Computed values

compound, space group, system, method, remark, result, expt.
V4Rh, C2/m, -, r²SCAN, -, bulk modulus 221 GPa, -
In7MgNa2(100) slab, P-4m2, -, r²SCAN, -, surface energy 0.54 J/m2, -
CaCuS2Sn, R-3m, -, r²SCAN, -, density 4.11 g/cm³; energy above competing phases 217 meV/atom; cohesive energy 3.99 eV/atom; states at Fermi level 0.35 per eV per atom, -
Ga3Y2, Immm, -, r²SCAN, -, formation energy -0.66 eV/atom, -
LiCuMn3Se4, P-42m, -, r²SCAN, -, largest atomic moment 4.31 μB; magnetisation 0.00 T; lead of parallel spins over the best other order -117 meV per magnetic atom, -
In3NbS6, I-4m2, -, r2SCAN+rVV10, -, formation energy -0.82 eV/atom, -
inverse Heusler CoFe2Ga, -, -, r²SCAN, -, volume 11.8 Å³/atom, CoFe2Ga (Fm-3m): volume 11.99 Å³/atom (diffraction)
Au2MnPd2, C2/m, -, r²SCAN, -, largest atomic moment 4.27 μB; magnetisation 0.00 T; size of the spin polarisation at Fermi level 0.00 %; lead of parallel spins over the best other order -48 meV per magnetic atom, -
F5K3Sr, P-6m2, -, r²SCAN, -, calculated band gap 5.31 eV, -
MoO7W2, P1, -, r²SCAN, -, formation energy -2.15 eV/atom, -
Cu13Sb10, P-3, nonmagnetic calculation, r2SCAN+rVV10, -, volume 20.0 Å³/atom, -
AgNa2O4Si, P4/nmm, -, HSE06, -, calculated least direct gap 1.93 eV, -
cubic hafnium(IV) nitride, -, -, r²SCAN, -, net magnetic moment 0.00 μB/atom, -
CoRu2, P-3m1, -, r²SCAN, -, shear modulus 143 GPa; Young's modulus 366 GPa, -
AsFe2Lu3Si2, Cmcm, -, r²SCAN, -, shear modulus 63.7 GPa; Young's modulus 156 GPa, -
Ni2TeS, C2/m, -, r2SCAN+rVV10, -, net magnetic moment 0.00 μB/atom, -
LiMnF4, I41md, -, r2SCAN+U, -, density 3.43 g/cm³; energy above competing phases -12 meV/atom, -
InSb4ScSr3, C2/m, -, r²SCAN, -, net magnetic moment 0.00 μB/atom, -
magnesium thioaluminate (MgAl2S4), P-4m2, nonmagnetic calculation, r2SCAN+rVV10, -, calculated least direct gap 2.14 eV, "MgAl2S4 (Pnma): optical gap 4.33 eV (at 13 K, by optical absorption, on a single crystal)"
O3Sr4, C2/m, -, r²SCAN, the magnetic order is undecided, largest atomic moment 0.09 μB; magnetisation 0.01 T; size of the spin polarisation at Fermi level 22 %, -
Hf2Ni3V5, P4/mmm, -, r²SCAN, -, formation energy -0.17 eV/atom, -
F2NbO4V, P21, -, r2SCAN+rVV10, -, density 3.92 g/cm³; energy above competing phases 64 meV/atom; cohesive energy 5.95 eV/atom, -
PtSe4Y2, P21/m, -, r2SCAN+rVV10, -, volume 24.2 Å³/atom, -
Li6Mn2N2OS, Pc, -, PBE0, -, largest atomic moment 3.82 μB; magnetisation 0.00 T, -
Zn2InCrS5, P3m1, -, r2SCAN+rVV10, -, formation energy -0.91 eV/atom, -
Co5Ge, Cmmm, -, r²SCAN, -, density 8.97 g/cm³; energy above competing phases 69 meV/atom; cohesive energy 4.55 eV/atom; states at Fermi level 0.60 per eV per atom, -
Pd13S2, P-1, -, r²SCAN, -, calculated band gap 0.00 eV, -
SnV2O5, Cmcm, -, r2SCAN+U, -, volume 12.2 Å³/atom, -
O5SrV2, P212121, -, r2SCAN+U, not an altermagnet, spin polarisation of a current along its best direction 0.00 %; largest altermagnetic splitting 0.00 eV; mean altermagnetic splitting 0.000 eV, -
Se4SnSrZn, Pnnm, -, r²SCAN, -, formation energy -1.10 eV/atom, -
SeO2, P42/mbc, -, r²SCAN, -, net magnetic moment 0.00 μB/atom, -
Li3Mg2Hf2O6N, C2/m, -, r²SCAN, -, shear modulus 53 GPa; Young's modulus 139 GPa, -